DFT results

Task: estimate the r²SCAN+rVV10 result for Zn3Co2Sb4 [P6_3/mmc, No. 194].
Answer: magnetic moment 0.00 μB per atom

Task: estimate the r²SCAN result for TiCa3OS4 [Cm, No. 8].
Answer: density 2.79 g/cm³, energy above competing phases 86 meV/atom, cohesive energy 5.20 eV/atom and states at Fermi level 0.10 per eV per atom

Q: What does r²SCAN+rVV10 give for Ta3Te5 [P2_1/m, No. 11]?
A: The calculated band gap is 0.00 eV.

Q: What does r²SCAN give for NbZnN [Cm, No. 8]?
A: The formation energy is -0.83 eV per atom.

Q: What does HSE06 give for UBi2O6 [Immm, No. 71]?
A: The calculated band gap is 2.26 eV.

Q: What does r²SCAN+rVV10 give for Au2CmBr5 [I4/m]?
A: The volume is 31.2 Å³ per atom.

Task: estimate the r²SCAN+rVV10 result for Sc3BSe6 [C2/m, No. 12].
Answer: formation energy -1.40 eV per atom

Task: estimate the r²SCAN result for TiCa3O5 [P-1, No. 2].
Answer: magnetic moment 0.00 μB per atom

Q: What does PBEsol+DMFT at 600 K with a fixed double counting give for VSi2N4 [P63/mmc] (double counting: fixed, bands: pbesol, kelvin: 600)?
A: The magnetic ions' share of the states at the poorer edge of the gap by DMFT, taken as 0 if there is no gap or a wide band sets it is 0.00 %.

Task: estimate the r²SCAN+U result for NiSr3O5 [Pnnm, No. 58].
Answer: volume 13.8 Å³ per atom

Task: estimate the r²SCAN+U result for Cu2MgO4 [Fd-3m].
Answer: density 5.01 g/cm³

Q: What does r²SCAN+DMFT at 600 K with a fixed double counting, paramagnetic give for Mn6Ta3Ti3Ge5Si [P-62m, No. 189] (double counting: fixed, bands: r2scan, kelvin: 600)?
A: The paramagnet's gap by DMFT is 0.0 eV, the paramagnet's largest lasting local moment along one axis by DMFT is 0.79 μB and the largest instantaneous local moment along one axis by DMFT is 2.13 μB.

Task: estimate the r²SCAN+U result for NiYBaO4 [P4/mmm, No. 123].
Answer: formation energy -2.51 eV per atom

Task: estimate the r²SCAN+rVV10 result for alpha-GeTe [R3m] (no spin).
Answer: formation energy -0.04 eV per atom
As measured, GeTe (R3m) has a formation enthalpy of -49.5 kJ/mol (powder, 298 K).

Task: estimate the r²SCAN+U+rVV10 result for CuAl2O4 [P42/mcm].
Answer: lead of the best altermagnetic order over the best other -0.4 meV per magnetic atom

Task: estimate the r²SCAN result for Th4NiN4 [I4/mmm, No. 139].
Answer: density 11.55 g/cm³, energy above competing phases 27 meV/atom, cohesive energy 6.82 eV/atom and states at Fermi level 0.43 per eV per atom